Calculated properties

When cubic HfO2 is calculated with B3LYP, the calculated smallest direct gap is 5.840 eV. As measured, HfO2 (monoclinic, P21/c) has a smallest direct gap of 5.61 eV (powder, 300 K, diffuse reflectance).